Computed values

| formula | space group | system | method | remark | result | measured |
|---|---|---|---|---|---|---|
| B1 CaO | - | +2.4% uniaxial strain along [110] | DFT-HSE06 | - | theoretical smallest valence-to-conduction band gap at the same k-point 5.650 eV; strain-induced change in total energy 4.663 meV per atom; uniaxial stress (tension positive) 4.454 GPa | unstrained CaO (NaCl structure, Fm-3m): smallest direct gap = 6.88 eV (2 K, at X) |
| PbH3Br | No. 36 | - | HSEsol | - | theoretical smallest valence-to-conduction band gap at the same k-point 4.299 eV; harmonic mean of the directional hole effective masses 1.210 m0 | - |
| BI3 | P63/m | at 8 GPa | HSE06+D3 | - | theoretical smallest valence-to-conduction band gap at the same k-point 2.594 eV; harmonic mean of the directional hole effective masses 0.507 m0 | - |
| C8H8O2Te2 | No. 2 | -1% biaxial strain in the (001) plane | HSE06+D3 | - | theoretical smallest valence-to-conduction band gap at the same k-point 1.230 eV | - |
| Na5H4F | No. 166 | - | DFT-HSE06 | - | theoretical smallest valence-to-conduction band gap at the same k-point 5.427 eV | - |
| C16H2Br2F10N4 | No. 2 | at 4 GPa | evGW0@r2SCAN | - | theoretical smallest valence-to-conduction band gap at the same k-point 4.185 eV | - |
| LiHTe | Pmc21 | - | BLYP | - | theoretical smallest valence-to-conduction band gap at the same k-point 1.919 eV | - |
| N3Cl | No. 36 | - | DD-r2SCANH | - | theoretical smallest valence-to-conduction band gap at the same k-point 6.049 eV | - |
| In4Al2Sb3As3 | P-4m2 | -1.2% biaxial strain in the (001) plane | M08-HX | - | theoretical smallest valence-to-conduction band gap at the same k-point 2.787 eV; median photon energy of the optical transitions 6.576 eV | - |
| C2N4O4S3 | No. 15 | - | rVV10 | - | theoretical smallest valence-to-conduction band gap at the same k-point 1.549 eV | - |
| wolframite-type ScTaO4 | No. 13 | - | vdW-DF-C09 | - | theoretical smallest valence-to-conduction band gap at the same k-point 4.039 eV | - |
| Li2BaSiO4 | No. 121 | +2% biaxial strain in the (100) plane, other dimensions held | DFT-HSE06 | - | theoretical smallest valence-to-conduction band gap at the same k-point 6.303 eV; harmonic mean of the directional hole effective masses 1.274 m0; median photon energy of the optical transitions 12.43 eV | - |
| BaSrLaNbO6 | Cm | - | mBJ | - | theoretical smallest valence-to-conduction band gap at the same k-point 4.346 eV | - |
| GeSn3S7Se | No. 160 | - | DFT-r2SCAN | - | theoretical smallest valence-to-conduction band gap at the same k-point 0.933 eV | - |
| C10H12As2O4 | No. 2 | - | HISS+SOC | - | theoretical smallest valence-to-conduction band gap at the same k-point 5.325 eV | - |
| AlB2N3 | No. 164 | - | DFT-HSE06 | - | theoretical smallest valence-to-conduction band gap at the same k-point 1.691 eV | - |
| SnGeO3 | No. 14 | - | DFT-HSE06 | - | theoretical smallest valence-to-conduction band gap at the same k-point 2.914 eV | - |
| PbHg4S5 (lead mercury sulfide) | No. 156 | - | DFT-PBEsol | doubtful: the gap is so narrow that the bands may be crossed or inverted | theoretical smallest valence-to-conduction band gap at the same k-point 0.019 eV | - |
| Cu2SO3 | No. 14 | -0.8% biaxial strain in the (010) plane | DFT-PBEsol | - | theoretical smallest valence-to-conduction band gap at the same k-point 1.642 eV | - |
| CsNaZn2P2 (cesium sodium zinc phosphide) | No. 99 | - | DFT-HSE06 | - | theoretical smallest valence-to-conduction band gap at the same k-point 1.244 eV | - |
| Na3TaS4 | I-42m | - | SCAN | - | theoretical smallest valence-to-conduction band gap at the same k-point 3.375 eV | - |
| PbHgS2 (lead mercury sulfide) | No. 156 | at 2 GPa | DFT-PBEsol | - | theoretical smallest valence-to-conduction band gap at the same k-point 0.961 eV | - |
| BaSi2 | P4332 | +2.4% biaxial strain in the (001) plane, other dimensions held | evGW@r2SCAN | doubtful | theoretical smallest valence-to-conduction band gap at the same k-point 0.336 eV | BaSi2 (Pnma): smallest direct gap = 1.39 eV (film, 500 nm, 295 K, direct absorption edge from photocurrent spectrum) |
| Mg2AgF5 (magnesium silver fluoride) | No. 63 | +2% biaxial strain in the (001) plane | DFT-HSE06 | - | theoretical smallest valence-to-conduction band gap at the same k-point 4.331 eV; strain-induced change in total energy 3.968 meV per atom; direction-averaged in-plane stress σ_ip (positive for tension) 2.463 GPa | - |
| GeSiO4 | I41md | -1.5% biaxial strain in the (001) plane | DFT-HSE06 | - | theoretical smallest valence-to-conduction band gap at the same k-point 5.504 eV | - |
| beta-GaSe | No. 194 | -2% uniaxial strain along [11-20] | HSE06+D3 | - | theoretical smallest valence-to-conduction band gap at the same k-point 2.141 eV; strain-induced change in total energy 3.201 meV per atom; uniaxial stress (tension positive) -1.958 GPa | unstrained GaSe (P63/mmc): smallest direct gap = 1.97 eV (powder, diffuse reflectance) |
| BeCd5Se6 | P3m1 | - | DFT-r2SCAN | - | theoretical smallest valence-to-conduction band gap at the same k-point 1.202 eV | - |
| Cd2Hg3ZnS6 | Cm | - | SOGGA11-X | - | theoretical smallest valence-to-conduction band gap at the same k-point 2.953 eV | - |
| HfO2 (hafnium oxide) | No. 29 | -2.25% uniaxial strain along [001], other dimensions held | HLE16 | - | theoretical smallest valence-to-conduction band gap at the same k-point 4.638 eV | unstrained HfO2 (phase not stated): smallest direct gap = 5.9 eV |
| HgCr2O4 | I41/amd | - | GW (G0W0 from r2SCAN) | - | theoretical smallest valence-to-conduction band gap at the same k-point 2.189 eV | - |
| In5AlP6 (indium aluminum phosphide) | No. 6 | - | DFT-HSE06 | - | theoretical smallest valence-to-conduction band gap at the same k-point 1.747 eV; harmonic mean of the directional hole effective masses 0.221 m0 | - |
| Mo2S2SeTe | - | sheet | GW (G0W0 from r2SCAN) | - | theoretical smallest valence-to-conduction band gap at the same k-point 2.131 eV | - |